DFT results

LuCo (space group Pm-3m) by DFT-r2SCAN -> V/N 17.5 Å^3/atom
Fe₃Ni₅ (space group R3̄m, No. 166) by DFT-r2SCAN -> V/N 11.0 Å^3/atom
Heusler Co₂SiV by PET-OMat-S (machine-learned potential) -> V/N 11.4 Å^3/atom
Fe₅MnPt₆ (space group Immm, No. 71) by DFT-r2SCAN (remark: not the ground state) -> V/N 14.1 Å^3/atom
Ag₂As₂CaLi₂ (space group R3̄m, No. 166), +1.5% uniaxial deformation along [0001] by DFT-r2SCAN -> V/N 19.0 Å^3/atom
AlGa₆Mg (space group P4/mmm, No. 123), at 2.5 GPa by HSEsol -> V/N 16.7 Å^3/atom
InO₄Os (space group P2₁/c, No. 14) by DFT-PBEsol (remark: doubtful) -> V/N 11.8 Å^3/atom
SnCdZn5O7 (space group R3m) by DFT-PBEsol -> V/N 13.1 Å^3/atom
AsCaPd (space group P6̄m2, No. 187) by SOGGA -> V/N 20.3 Å^3/atom
hexagonal diamond elemental silicon, -1.2% isotropic strain within the (112̄0) plane by DFT-r2SCAN -> V/N 19.8 Å^3/atom [experiment: unstrained Si (Fd-3m): volume = 20.02 Å³/atom (diffraction)]
In₂Sn₅ (space group R3̄m, No. 166) by DFT-r2SCAN -> V/N 27.3 Å^3/atom
As₇B₆In (space group R3, No. 146) by PET-OMat-S (machine-learned potential) -> V/N 15.7 Å^3/atom
C₂Hf₄N₃V (space group I4mm, No. 107) by OFR2 -> V/N 11.2 Å^3/atom
Ga₂In₂STe₃ (space group Fmm2, No. 42) by DFT-r2SCAN -> V/N 29.4 Å^3/atom
Ir7Sn (space group Fm-3m), +2.4% uniaxial strain along [110] by DFT-r2SCAN -> V/N 15.0 Å^3/atom
FeO₆RuSb₂ (space group Cm, No. 8), -4.5% uniaxial deformation along [100] by DFT-r2SCAN -> V/N 13.1 Å^3/atom